Ag2MnGeO4 in Pc, no. 7 | r2SCAN | net magnetization: 0.62 Bohr magnetons per atom
YNMO (Y2NiMnO6) in P-6m2, no. 187 | PBE | net magnetization: 0.38 Bohr magnetons per atom; vs experiment: Y2NiMnO6 (P21/c): saturation moment per atom = 0.485 μB (polycrystal, magnetisation at 5 K and 5 T)
La2RuAlO6 in R-3, no. 148, -1.5% uniaxial strain along [0001], other dimensions held | PBEsol | net magnetization: 0.10 Bohr magnetons per atom
CoNiF4 in Cmmm, no. 65, +3.6% biaxial strain in the (001) plane | PBE0 | net magnetization: 0.17 Bohr magnetons per atom
CdFeNi4O8 in F-43m, no. 216 | r2SCAN | net magnetization: 0.00 Bohr magnetons per atom
MnPtNi6 in Pmm2, no. 25 | r2SCAN | net magnetization: 1.06 Bohr magnetons per atom
Fe6Co5Ni in Pmmm, no. 47 | LDA | net magnetization: 2.13 Bohr magnetons per atom
Li3Mn3SbO8 in C2/m, +1.2% biaxial strain in the (001) plane | PBE+U | net magnetization: 0.20 Bohr magnetons per atom
Co2PCl in P-4m2, no. 115 | PBE (remark: doubtful) | net magnetization: 0.44 Bohr magnetons per atom
HfVSn2S8 in C2/m, on the lattice of TiVSn2S8 | HSE06 | net magnetization: 0.08 Bohr magnetons per atom
KCrSe2 in R-3m, +1.5% biaxial strain in the (0001) plane | LDA | net magnetization: 0.75 Bohr magnetons per atom; vs experiment: unstrained KCrSe2 (R-3m): saturation moment per atom = 0.6825 μB (in a saturating field, 2 K, vibrating-sample magnetometry)
Sr2ZrRuO6 in P4/mmm, no. 123 | r2SCAN | net magnetization: 0.21 Bohr magnetons per atom
CrFeGa2 in P4/mmm, no. 123, +2.4% uniaxial strain along [110] | optB86b-vdW | net magnetization: 0.00 Bohr magnetons per atom
BaCoSO in Cmcm, no. 63, spins alternating (100) planes | PBE | net magnetization: 0.00 Bohr magnetons per atom
BaY2MnO5 in Immm, no. 71, +1.6% uniaxial strain along [100], other dimensions held | PBEsol | net magnetization: 0.46 Bohr magnetons per atom
MgCo3Ni3Sn6 in Cmm2, no. 35, +0.8% biaxial strain in the (001) plane | PBE | net magnetization: 0.11 Bohr magnetons per atom